Calculated properties

Ge2ZrTiO8 in Imm2, on the lattice of Hf2ZrTiO8 | hybrid DFT (HSE06) | calculated smallest direct gap 2.741 eV
orthorhombic Rb3CuI2 in #71, biaxial ε∥ = +0.5%, (001) plane | DFT-PBEsol | calculated smallest direct gap 2.393 eV
orthorhombic Y2ScInN4 in #65, -1% [010] uniaxial strain | DFT-PBEsol | calculated smallest direct gap 0.720 eV
monoclinic Sc2O3, +1.5% strain along [001], no Poisson relaxation | rMS-RPBEl | calculated smallest direct gap 4.162 eV [lab value: unstrained Sc2O3 (Ia-3): band gap 6.3 eV]
rock-salt BaO in Fm-3m, -0.5% biaxial strain in the (001) plane | DD-r2SCANH | calculated smallest direct gap 4.133 eV [lab value: unstrained BaO (NaCl type, Fm-3m): smallest direct gap 3.98 eV (single crystal, 2 K, direct gap at X point)]
Ba2WO5 in Pnma, +1.2% uniaxial strain along [100] | RS-DDH | calculated smallest direct gap 5.005 eV [lab value: unstrained Ba2WO5 (Pnma): band gap 3.9 eV (powder, UV-vis diffuse reflectance)]
trigonal CdZn5S4Se2 in #156, +2.25% [0001]/[11-20] shear strain | DFT-PBEsol | calculated smallest direct gap 1.332 eV
trigonal In6NP2As3 in #156, biaxial ε∥ = +2%, (0001) plane | LC-ωPBE | calculated smallest direct gap 3.953 eV | energy relative to the unstrained cell 9.954 meV/atom | mean in-plane stress, positive in tension 3.257 GPa
2H-AlN, +2% strain along [0001], no Poisson relaxation | hybrid DFT (HSE06) | calculated smallest direct gap 5.516 eV [lab value: unstrained AlN (2H, P63mc): band gap 6.2 eV (300 K)]
cubic AlNbO4 in #216 | hybrid DFT (HSE06) | calculated smallest direct gap 6.622 eV | shear modulus (Hill average) 22.96 GPa | Young's modulus (Hill average) 64.13 GPa | elastic constant C11 122.4 GPa | elastic constant C12 93.33 GPa | elastic constant C44 31.23 GPa
KLiMgSe2 in I-4m2 | GW (G0W0@HSE06) | calculated smallest direct gap 4.573 eV
2H-MoTe2 in P63/mmc, +1.2% shear strain between [11-20] and [0001] | hybrid DFT (HSE06) | calculated smallest direct gap 1.421 eV [lab value: unstrained MoTe2 (P63/mmc): smallest direct gap 1.03 eV (room-temperature photoluminescence)]